Computed values

When B3 BeSe is calculated with PET-OMAD-S (machine-learned potential), the Tr(κ_L)/3 at 300 K is 110.0 W/(m·K) and the average lattice thermal conductivity of the isotopically pure crystal at 300 K is 241.0 W/(m·K).
When AgInSe2 (I-42d) is measured, the thermal conductivity is 3 W/(m K) (298 K) and the thermal conductivity is 3 W/(m K) (chalcopyrite, 300 K). We ran DFT-PBEsol on chalcopyrite AgInSe2 (remark: doubtful) and found that its Tr(κ_L)/3 at 300 K is 1.392 W/(m·K) and its c-axis lattice thermal conductivity at 300 K is 1.316 W/(m·K).
We ran PET-OMat-S (machine-learned potential) on rhombohedral LaGaO3 (R-3c) (at 15 GPa) and found that its Tr(κ_L)/3 at 300 K is 4.337 W/(m·K), its phonon thermal conductivity κ_ph in the plane normal to c at 300 K is 3.943 W/(m·K), its c-axis lattice thermal conductivity at 300 K is 5.125 W/(m·K) and its average lattice thermal conductivity of the isotopically pure crystal at 300 K is 4.352 W/(m·K).
Measurements on HfSiO4 (I41/amd) find a thermal conductivity of 13.3 W/(m K) (polycrystal, 97.6% dense, 303 K, laser flash and hot disk). We ran DFT-r2SCAN on hafnon (HfSiO4) and found that its Tr(κ_L)/3 at 300 K is 20.18 W/(m·K), its phonon thermal conductivity κ_ph in the plane normal to c at 300 K is 19.54 W/(m·K), its c-axis lattice thermal conductivity at 300 K is 21.45 W/(m·K) and its average lattice thermal conductivity of the isotopically pure crystal at 300 K is 20.32 W/(m·K).
When Ga4AlN5 (I-4m2) (at 8 GPa) is calculated with DFT-r2SCAN, the Tr(κ_L)/3 at 300 K is 141.4 W/(m·K), the phonon thermal conductivity κ_ph in the plane normal to c at 300 K is 162.9 W/(m·K) and the average lattice thermal conductivity of the isotopically pure crystal at 300 K is 161.5 W/(m·K).
We ran PET-OMat-S+D3(BJ) (machine-learned potential) on ScSbO4 (No. 65) (uniaxial strain ∥ [010]: +0.8%) and found that its Tr(κ_L)/3 at 300 K is 27.63 W/(m·K) and its average lattice thermal conductivity of the isotopically pure crystal at 300 K is 27.78 W/(m·K).
We ran PET-OMAD-S (machine-learned potential) on Cu2InScO4 (C2/m) and found that its Tr(κ_L)/3 at 300 K is 8.794 W/(m·K) and its average lattice thermal conductivity of the isotopically pure crystal at 300 K is 8.833 W/(m·K).
When MgHg3Se4 (P-43m) is calculated with DFT-r2SCAN, the Tr(κ_L)/3 at 300 K is 0.641 W/(m·K) and the average lattice thermal conductivity of the isotopically pure crystal at 300 K is 0.641 W/(m·K).
When Al3PSb2 (No. 44) (+1.5% equibiaxial strain in (001)) is calculated with PET-OMat-S (machine-learned potential), the Tr(κ_L)/3 at 300 K is 28.09 W/(m·K) and the average lattice thermal conductivity of the isotopically pure crystal at 300 K is 28.72 W/(m·K).
When MgZn5O6 (No. 157) is calculated with DFT-r2SCAN, the Tr(κ_L)/3 at 300 K is 27.45 W/(m·K), the phonon thermal conductivity κ_ph in the plane normal to c at 300 K is 26.02 W/(m·K), the c-axis lattice thermal conductivity at 300 K is 30.31 W/(m·K) and the average lattice thermal conductivity of the isotopically pure crystal at 300 K is 29.68 W/(m·K).
When ordered HgS0.25Se0.25Te0.5 (No. 111) is calculated with DFT-PBEsol (remark: doubtful), the Tr(κ_L)/3 at 300 K is 0.373 W/(m·K), the phonon thermal conductivity κ_ph in the plane normal to c at 300 K is 0.400 W/(m·K), the c-axis lattice thermal conductivity at 300 K is 0.317 W/(m·K) and the average lattice thermal conductivity of the isotopically pure crystal at 300 K is 0.373 W/(m·K).
When ordered Ga0.25Al0.75P0.5As0.5 (No. 38) (external pressure of 2 GPa) is calculated with PET-OMat-S (machine-learned potential), the Tr(κ_L)/3 at 300 K is 35.98 W/(m·K) and the average lattice thermal conductivity of the isotopically pure crystal at 300 K is 36.61 W/(m·K).
Experiment gives ZnO (P63mc) a thermal conductivity of 60 W/(m K) (ceramic, 298 K, 0.5% porosity), a thermal conductivity of 60 W/(m K) (wurtzite, in the basal plane) and a thermal conductivity of 54 W/(m K) (single crystal, along c, 300 K). When ZnO is calculated with PET-OMat-S (machine-learned potential), the Tr(κ_L)/3 at 300 K is 47.52 W/(m·K), the phonon thermal conductivity κ_ph in the plane normal to c at 300 K is 44.86 W/(m·K), the c-axis lattice thermal conductivity at 300 K is 52.84 W/(m·K) and the average lattice thermal conductivity of the isotopically pure crystal at 300 K is 51.92 W/(m·K).
We ran PET-OMat-S (machine-learned potential) on CdAs2O6 (P-31m) and found that its Tr(κ_L)/3 at 300 K is 8.797 W/(m·K), its phonon thermal conductivity κ_ph in the plane normal to c at 300 K is 11.03 W/(m·K), its c-axis lattice thermal conductivity at 300 K is 4.325 W/(m·K) and its average lattice thermal conductivity of the isotopically pure crystal at 300 K is 8.899 W/(m·K).
We ran PET-MAD-S 1.6 (machine-learned potential) on ordered MgTe0.5S0.5 (No. 115) and found that its Tr(κ_L)/3 at 300 K is 17.08 W/(m·K), its phonon thermal conductivity κ_ph in the plane normal to c at 300 K is 18.91 W/(m·K), its c-axis lattice thermal conductivity at 300 K is 13.43 W/(m·K) and its average lattice thermal conductivity of the isotopically pure crystal at 300 K is 18.35 W/(m·K).
We ran PET-OMat-S+D3(BJ) (machine-learned potential) on LiO (No. 12) (uniaxial strain ∥ [010]: -1.2%) and found that its Tr(κ_L)/3 at 300 K is 15.36 W/(m·K) and its average lattice thermal conductivity of the isotopically pure crystal at 300 K is 15.51 W/(m·K).
When B2AsP (P-4m2) is calculated with PET-OMat-S (machine-learned potential), the Tr(κ_L)/3 at 300 K is 340.7 W/(m·K), the phonon thermal conductivity κ_ph in the plane normal to c at 300 K is 371.1 W/(m·K), the c-axis lattice thermal conductivity at 300 K is 280.0 W/(m·K) and the average lattice thermal conductivity of the isotopically pure crystal at 300 K is 362.0 W/(m·K).
Experimentally, unstrained Bi2O2Se (I4/mmm) has a thermal conductivity of 1 W/(m K) (polycrystal, 295 K, measured total). Experimentally, unstrained Bi2O2Se (I4/mmm) has a thermal conductivity of 1.74 W/(m K) (single crystal, in the basal plane, 300 K, frequency-domain thermoreflectance) and a thermal conductivity of 0.92 W/(m K) (single crystal, along c, 300 K, frequency-domain thermoreflectance). We ran PET-OMat-S (machine-learned potential) on Bi2O2Se (No. 139) (+3.6% [100]/[001] shear strain) and found that its Tr(κ_L)/3 at 300 K is 1.616 W/(m·K), its phonon thermal conductivity κ_ph in the plane normal to c at 300 K is 1.985 W/(m·K), its c-axis lattice thermal conductivity at 300 K is 0.877 W/(m·K) and its average lattice thermal conductivity of the isotopically pure crystal at 300 K is 1.621 W/(m·K).
We ran PET-MAD-S 1.6 (machine-learned potential) on ordered Mg0.75Cd0.25Se (No. 215) and found that its Tr(κ_L)/3 at 300 K is 9.594 W/(m·K) and its average lattice thermal conductivity of the isotopically pure crystal at 300 K is 10.10 W/(m·K).
When AlN (P63mc) is measured, the thermal conductivity is 170 W/(m K) (manufacturer's data). When AlN (phase not stated) is measured, the thermal conductivity is 209 W/(m K) (ceramic, sintered with 5% Y2O3 + 1.0% C, yttrium aluminate second phase). When AlN (wurtzite, P63mc) is measured, the thermal conductivity is 260 W/(m K). When AlN (No. 136) is calculated with PET-MAD-S 1.6 (machine-learned potential), the Tr(κ_L)/3 at 300 K is 205.1 W/(m·K), the phonon thermal conductivity κ_ph in the plane normal to c at 300 K is 174.6 W/(m·K), the c-axis lattice thermal conductivity at 300 K is 266.1 W/(m·K) and the average lattice thermal conductivity of the isotopically pure crystal at 300 K is 205.3 W/(m·K).
As measured, In0.25Ga0.75N (alloy, P63mc) has a thermal conductivity of 2.8 W/(m K) (film, 608 nm, 295 K, time-domain thermoreflectance). When ordered In0.25Ga0.75N (No. 156) is calculated with PET-MAD-S 1.6 (machine-learned potential), the Tr(κ_L)/3 at 300 K is 80.58 W/(m·K), the phonon thermal conductivity κ_ph in the plane normal to c at 300 K is 94.54 W/(m·K), the c-axis lattice thermal conductivity at 300 K is 52.64 W/(m·K) and the average lattice thermal conductivity of the isotopically pure crystal at 300 K is 90.43 W/(m·K).
When ordered Sc0.5Ga0.5N (No. 166) (uniaxial strain ∥ [0001]: -1%) is calculated with DFT-r2SCAN, the Tr(κ_L)/3 at 300 K is 12.73 W/(m·K), the phonon thermal conductivity κ_ph in the plane normal to c at 300 K is 13.47 W/(m·K), the c-axis lattice thermal conductivity at 300 K is 11.25 W/(m·K) and the average lattice thermal conductivity of the isotopically pure crystal at 300 K is 12.82 W/(m·K).
When ordered Cd0.5Hg0.5Se (No. 122) is calculated with DFT-r2SCAN (remark: doubtful: two programs disagree under PBEsol), the Tr(κ_L)/3 at 300 K is 0.836 W/(m·K), the phonon thermal conductivity κ_ph in the plane normal to c at 300 K is 0.828 W/(m·K), the c-axis lattice thermal conductivity at 300 K is 0.851 W/(m·K) and the average lattice thermal conductivity of the isotopically pure crystal at 300 K is 0.837 W/(m·K).
We ran DFT-r2SCAN on Mg2ZnO3 (No. 164) (remark: doubtful) and found that its Tr(κ_L)/3 at 300 K is 12.55 W/(m·K) and its c-axis lattice thermal conductivity at 300 K is 9.159 W/(m·K).
When Al2AsBi (No. 160) is calculated with PET-OMat-S (machine-learned potential), the Tr(κ_L)/3 at 300 K is 9.494 W/(m·K), the phonon thermal conductivity κ_ph in the plane normal to c at 300 K is 11.69 W/(m·K), the c-axis lattice thermal conductivity at 300 K is 5.098 W/(m·K) and the average lattice thermal conductivity of the isotopically pure crystal at 300 K is 9.494 W/(m·K).
When ordered Cd0.6Hg0.4Te (No. 119) is calculated with DFT-PBEsol (remark: doubtful: two programs disagree under PBEsol), the Tr(κ_L)/3 at 300 K is 1.751 W/(m·K), the phonon thermal conductivity κ_ph in the plane normal to c at 300 K is 1.925 W/(m·K) and the average lattice thermal conductivity of the isotopically pure crystal at 300 K is 1.758 W/(m·K).
When Ga3P2Sb (P3m1) is calculated with PET-OMAD-S (machine-learned potential), the Tr(κ_L)/3 at 300 K is 17.14 W/(m·K), the phonon thermal conductivity κ_ph in the plane normal to c at 300 K is 19.83 W/(m·K), the c-axis lattice thermal conductivity at 300 K is 11.75 W/(m·K) and the average lattice thermal conductivity of the isotopically pure crystal at 300 K is 17.57 W/(m·K).
We ran PET-MAD-S 1.6 (machine-learned potential) on ordered AlP0.25As0.75 (No. 25) (uniaxial strain ∥ [001]: -1.5%) and found that its Tr(κ_L)/3 at 300 K is 56.80 W/(m·K) and its average lattice thermal conductivity of the isotopically pure crystal at 300 K is 56.80 W/(m·K).
We ran DFT-r2SCAN on ordered Ga0.25Al0.75N (No. 38) (-0.5% equibiaxial strain in (001)) and found that its Tr(κ_L)/3 at 300 K is 137.5 W/(m·K) and its average lattice thermal conductivity of the isotopically pure crystal at 300 K is 144.3 W/(m·K).
Measurements on TiO2 (I41/amd) find a thermal conductivity of 4.3 W/(m K) (film, 345 nm, along c, 295 K, time-domain thermoreflectance). Measurements on TiO2 (anatase, I41/amd) find a thermal conductivity of 5.7 W/(m K) (300 nm polycrystalline sputtered film, through-thickness, electrical conductivity below 3 S/m, pulsed light heating thermoreflectance). We ran DFT-PBEsol on anatase TiO2 (+3% [100]/[001] shear strain) (remark: doubtful) and found that its Tr(κ_L)/3 at 300 K is 8.603 W/(m·K), its c-axis lattice thermal conductivity at 300 K is 5.075 W/(m·K) and its average lattice thermal conductivity of the isotopically pure crystal at 300 K is 8.628 W/(m·K).
When unstrained SiC (6H, P63mc) is measured, the thermal conductivity is 490 W/(m K) (single crystal, in the basal plane, 300 K, high purity) and the thermal conductivity is 273 W/(m K) (single crystal, along c, 300 K, semi-insulating). When unstrained SiC (phase not stated) is measured, the thermal conductivity is 4.9 W/(cm K) (substrate). We ran PET-MAD-S 1.6 (machine-learned potential) on SiC (No. 136) (uniaxial strain ∥ [100]: -2%) and found that its Tr(κ_L)/3 at 300 K is 382.8 W/(m·K), its phonon thermal conductivity κ_ph in the plane normal to c at 300 K is 327.1 W/(m·K), its c-axis lattice thermal conductivity at 300 K is 494.2 W/(m·K) and its average lattice thermal conductivity of the isotopically pure crystal at 300 K is 416.6 W/(m·K).
When ZrO2 (monoclinic, P21/c) at ambient pressure is measured, the thermal conductivity is 7.1 W/(m K) (ceramic, 298 K). We ran PET-OMAD-S (machine-learned potential) on monoclinic ZrO2 (external pressure of 10 GPa) and found that its Tr(κ_L)/3 at 300 K is 15.55 W/(m·K) and its average lattice thermal conductivity of the isotopically pure crystal at 300 K is 15.78 W/(m·K).